Simulation summary

Within GGA-PBEsol, ordered BeSe0.25S0.75 (space group P-43m, #215) is found to have a theoretical density of 2.955 g/cc, a mean nearest-neighbour distance of 2.119 angstrom, an a-axis lattice constant of 4.914 angstrom, a mean separation ⟨d⟩ between selenium and its 4 closest neighbors of 2.187 angstrom and a mean separation ⟨d⟩ between sulfur and its 4 closest neighbors of 2.109 angstrom.
TiBiScRuO6 (space group R3, #146) was studied in SevenNet-l3i5 (machine-learned potential), where its Θ_D (elastic) equals 313.4 K.
The (11-20) surface of MgZn2S2Se (space group P3m1) (7.9 Å film) was studied in HSE06@PBE, where its electron affinity equals 3.37 eV.
Within DFT-LDA, the (001) surface of CaSnO3 (space group Pnma) (11.2 Å film) is found to have a calculated band-gap energy of 1.23 eV. In the lab, bulk CaSnO3 (Pnma) shows a band gap of 4.4 eV (powder, diffuse reflectance).
Within HSE06@PBE, the (110) surface of GeSe2 (space group I-42d) (6.4 Å film) is found to have a calculated band-gap energy of 2.13 eV. Measurements on bulk GeSe2 (amorphous) find an optical gap of 2.24 eV (298 K, approximate).
Within GGA-PBEsol, Ba2SrSi6 (space group P-1, #2) is found to have an electronic DOS in a window of about ±0.4 eV centered on the Fermi energy of 0.316 states/eV per atom.
the (001) ordered Mg0.8Zn0.2O surface (space group Immm, #71) (22.4 Å film) was studied in GGA-PBEsol, where its surface energy γ equals 2.33 J/m2.
Within r2SCAN meta-GGA, Hf6Zr8ON13 (space group P-1, #2) is found to have an electronic DOS in a window of about ±0.4 eV centered on the Fermi energy of 0.306 states/eV per atom.
A (001) slab of TiSi2 (about 11 Å thick, with Ta for the outermost Ti) was studied in DFT-LDA, where its electronic DOS in a window of about ±0.2 eV centered on the Fermi energy equals 0.727 states/eV per atom.
Within GGA-PBE, Nb substituting for Zr in cubic CaZrO3 (space group Pm-3m) (12.5% Nb) is found to have a calculated widest band gap in the vicinity of the Fermi level of 2.945 eV and a calculated HOMO-LUMO gap of 0.000 eV.
Within PBE+D3(BJ), a 2D sheet of MgAl2H8 (space group P-3m1, #164) (2 layers) is found to have a cleavage energy E_cl of 0.39 J/m2.
Ga replacing Co in RuCo2NiSi8 (space group P4/mmm, #123) (1 in 4) was studied in GGA-PBE, where its electronic DOS in a window of about ±0.4 eV centered on the Fermi energy equals 0.273 states/eV per atom.
Within PET-OMat-S (machine-learned potential), Ga3PSb2 (space group Imm2, #44) is found to have a mean atomic volume of 26.6 Å³/atom.
Within HSE06@PBE, the (010) Ta2O5 surface (space group Cmmm, #65) (6.5 Å film) is found to have an ionization potential (IP) of 6.82 eV.
Within BLYP+D3, a neutral In vacancy (site 5 of 6) in In6As5Sb (space group Pm, #6) (24-atom cell, from the pure elements) (remark: doubtful: it includes the strain energy of another functional's geometry) is found to have an E_form of 2.81 eV.
Within r2SCAN+rVV10, the (110) NbN surface (space group I41md, #109) (7.2 Å film) is found to have an electron affinity of 2.66 eV.
Within DFT-LDA, a sheet of Ge2NBr (space group Pmn21) (1 layer) is found to have a calculated band-gap energy of 1.06 eV.
A 2D sheet of tungstenite (WS2) (space group P63/mmc, #194) (5 layers) was studied in r2SCAN meta-GGA, where its calculated band-gap energy equals 1.23 eV. Experiment gives WS2 (2H monolayer, P63/mmc) an optical gap of 2.02 eV (monolayer, film, 80 K, photoluminescence).
the (11-20) CoAl2 surface (space group P-3m1, #164) (5.5 Å film) was studied in DFT-LDA, where its calculated band-gap energy equals 0.00 eV.
Within HSE06@PBE, a sheet of In2TeSe (space group R3m) (1 layer) (remark: doubtful) is found to have an ionization potential (IP) of 5.65 eV.
the (10-10) CoNi surface (space group R-3m, #166) (4.2 Å film) was studied in optB88-vdW, where its workfunction equals 4.53 eV.
A (11-20) film of K2PtC2 (about 10 Å thick (on the ordered crystal's own axes), with Rb for the outermost K) was studied in TPSS, where its electron affinity equals 1.07 eV.
Within SevenNet-l3i5 (machine-learned potential), Ni2Cu3 (space group C2/m) is found to have a wavenumber of the lowest-lying optical phonon at the Brillouin zone centre (negative if imaginary) of 126.4 1/cm.
The (110) surface of CsTlClI (space group P4mm) (10.3 Å film) was studied in GGA-PBEsol, where its surface energy γ equals 0.09 J/m2.